Simulation summary

Formula, Symmetry, System, Functional, Remark, Result, lab value
CaZnSi₂N₄, I4̄, -, r²SCAN+D4, doubtful, directional harmonic mean hole mass ⟨1/m_h*⟩⁻¹ 2.997 m_e, -
Pb₂Sn₂Se₂STe, Cm, -, DFT-HSE06, -, V/N 29.2 Å³ per atom, -
Al₈PAs₆Sb, R3m, -, DFT-PBEsol, -, "elastic tensor component C13 37.39 GPa; elastic tensor component C33 138.8 GPa; elastic tensor component C44 33.49 GPa; isotropic Poisson ratio (VRH) 0.270; H_V (empirical estimate) 5.793 GPa; speed of sound (longitudinal, polycrystalline) 5.775 km/s", -
Ti3Ru, Cmcm, -, DFT-HSE06, -, bulk modulus K 161 GPa, -
NbW₃, Immm, at 8 GPa, PET-OMAD-S (machine-learned potential), -, V/N 15.6 Å³ per atom, -
InAlS₃, Cmc2₁, -, BEEF-vdW, -, Voigt–Reuss–Hill shear modulus 15.26 GPa; aggregate Young's modulus Y (VRH) 39.06 GPa; isotropic Poisson ratio (VRH) 0.280, -
HfSiO4, I41/amd, -, DFT-HSE06, -, calculated band gap E_g 7.24 eV, HfSiO4 (amorphous): band gap = 6.0 eV
Sr₂ZnGa₃Al₄, P4̄m2, on the lattice of La2ZnGa3Al4, DFT-r2SCAN, -, phonon-induced electrical resistivity parallel to the basal plane at 300 K 18.21 uOhm cm; phonon-limited resistivity along the c axis at 300 K 104.1 uOhm cm; electron-phonon coupling constant λ 0.352; electron mean free path at 300 K 10.48 nm, -
4Hb-TaS₂, -, +0.5% biaxial strain in the (0001) plane, r²SCAN+D3(BJ), -, V/N 19.3 Å³ per atom, unstrained TaS2 (Fmm2): volume = 35.06 Å³/atom (diffraction)
MnIn, Pm-3m, -, HISS, not the ground state, calculated band gap E_g 0.00 eV, -
Ta₃Mo₅, P4/mmm, -, DFT-PBEsol, -, wavenumber of the lowest-lying optical phonon at the Brillouin zone centre (negative if imaginary) 67.15 cm^-1; phonon-induced electrical resistivity parallel to the basal plane at 300 K 4.277 uOhm cm; phonon-limited resistivity along the c axis at 300 K 5.759 uOhm cm; electron-phonon coupling constant λ 0.230; electron mean free path at 300 K 20.23 nm, -
Cu₂GaScS₄, I4̄2m, on the lattice of Cu2GaAlS4, DFT-PBEsol, doubtful, static relative permittivity 11.9, -
Cu₃TaSe₄, P4̄3m, -, DFT-HSE06, -, calculated lowest direct band-gap energy E_dir 1.770 eV, -
Ca3SeC3, P-6m2, -, HLE17, doubtful, CBM effective mass 1.62 m_e, -
HfTiSi₂S₈, I4̄m2, "-2.25% uniaxial strain along [100], other dimensions held", DFT-r2SCAN, -, nearest-neighbor distance averaged over all atoms 2.176 Å; shortest Ti–neighbor distance in the first coordination shell 2.508 Å; longest Ti–X distance (X = first-shell neighbor) 2.606 Å, -
Fr₂NaGaCl₃F₃, Fmm2, -, DFT-PBEsol, doubtful: the cell and its end members may not have kept one structure, mixing enthalpy with respect to Fm3̄m Fr₂NaGaF₆ and Fm3̄m Fr₂NaGaCl₆ 49.54 meV atom⁻¹, -
ZrWTi₂Si₄, Pm, -, optPBE-vdW, -, "near-Fermi-level density of states (DOS, window half-width ≈ 0.2 eV) 0.593 states/eV per atom", -
Ga₅N₂P₂Sb, R3m, -, HSEsol, -, calculated band gap E_g 0.00 eV, -
Ir4P4Te3S, R3, -3% biaxial strain in the (0001) plane, r²SCAN+D3(BJ), -, calculated lowest direct band-gap energy E_dir 1.681 eV, -
La₂Pd₂PAsO₂, P4mm, -, DFT-PBEsol, -, bulk modulus K 97 GPa, -
Ba₂CaB₂Te₂Se₄, P1̄, -, DFT-PBEsol, without LO-TO splitting, maximum zone-center phonon frequency (no LO-TO splitting) 736 cm^-1, -
InAlP₂, P4̄m2, at 1 GPa, DFT-r2SCAN, -, calculated band gap E_g 1.75 eV, "Al0.5In0.5P (alloy, F-43m): smallest direct gap = 2.69 eV (film, 5 K)"
V₃Pd₂, I4/mmm, -, DFT-r2SCAN, -, theoretical density 8.740 g/cm^3; nearest-neighbor distance averaged over all atoms 2.566 Å; a 2.980 Å; c 15.65 Å; average of the 13 shortest interatomic distances from the Pd site 2.821 Å, -
Ba₃Lu₄O₉, R3, +1.2% biaxial strain in the (10-10) plane, MACE-MPA-0 (machine-learned potential), -, V/N 16.7 Å³ per atom, unstrained Ba3Lu4O9 (R3): volume = 16.24 Å³/atom (diffraction)